Computed values

Within optB88-vdW, CaTl2I4 (C2/m) (remark: doubtful: it relaxed to a cell whose proportions differ from the given one's by over 8%) is found to have a volume of 39 Å³/atom.

Within r²SCAN-L, K3NbSe4 (I-43m) is found to have a volume of 32 Å³/atom.

Sn2SiGe5 (Cm) (+3% biaxial strain in the (001) plane) was studied in PET-MAD-S 1.6 (machine-learned potential) (remark: without LO-TO splitting), where its highest zone-center phonon frequency equals 358 cm-1.

Cu6MoTi2 (P6/mmm) was studied in r²SCAN, where its resistivity from phonons at 300 K (in the basal plane) equals 32.49 μΩ cm, its resistivity from phonons at 300 K (along c) equals 12.63 μΩ cm, its electron-phonon coupling constant λ equals 0.258 and its electrons' mean free path at 300 K equals 7.538 nm.

When InSe (P-6m2) is measured, the highest zone-centre phonon is 226 cm⁻¹ (Raman scattering). Within rev-vdW-DF2, ε-InSe (P-6m2) (remark: without LO-TO splitting) is found to have a highest zone-center phonon frequency of 218 cm-1.

CGaOY (R-3m) was studied in r²SCAN, where its volume equals 14 Å³/atom.

Within HSE, As2B3P2Sb (P3m1) is found to have a density of states within about 0.2 eV of the Fermi level of 0.098 states/eV per atom.

Within PET-OMAD-S (machine-learned potential), Ru2Ge (P-62m) is found to have a shear modulus (Hill average) of 77.45 GPa, a Young's modulus (Hill average) of 209.4 GPa, an elastic constant C11 of 338.4 GPa, an elastic constant C12 of 226.1 GPa, an elastic constant C13 of 175.8 GPa and an elastic constant C33 of 306.0 GPa.

Within GGA-PBEsol, Ba2AuP (R-3m) is found to have a volume of 35 Å³/atom.

Br6CaPb2 (R-3m) was studied in rVV10, where its formation energy equals -1.6 eV/atom.

W2MoB2 (P4/mbm) was studied in r²SCAN, where its lattice constant a equals 6.017 Å, its lattice constant c equals 3.153 Å, its density equals 14.12 g/cm³ and its mean distance to the nearest neighbour equals 2.208 Å.

Within GGA-PBEsol, O6SSb2 (C2/c) is found to have a static dielectric constant of 19.

Within SevenNet-0 (machine-learned potential), AlZn3 (C2/m) ((010)-plane biaxial strain: +2%, cell clamped out of plane) is found to have a lowest optical phonon at the zone centre (negative if imaginary) of 49.71 cm⁻¹.

Si6TaWZr (Fmm2) was studied in r²SCAN, where its density equals 7.809 g/cm³, its mean distance to the nearest neighbour equals 2.627 Å, its lattice constant a equals 4.655 Å, its lattice constant b equals 8.195 Å, its lattice constant c equals 13.93 Å and its mean distance from the Zr site to its 10 nearest neighbours equals 2.727 Å.

Within HSE, Sr2AlGeP (P21/m) is found to have a computed smallest direct gap of 0.348 eV.

Br2Ge4O2S (C2/m) was studied in r²SCAN, where its lowest optical phonon at the zone centre (negative if imaginary) equals -94.30 cm⁻¹, its mean electronic relative permittivity equals 7.117 and its long-wavelength refractive index (mean over directions) equals 2.668.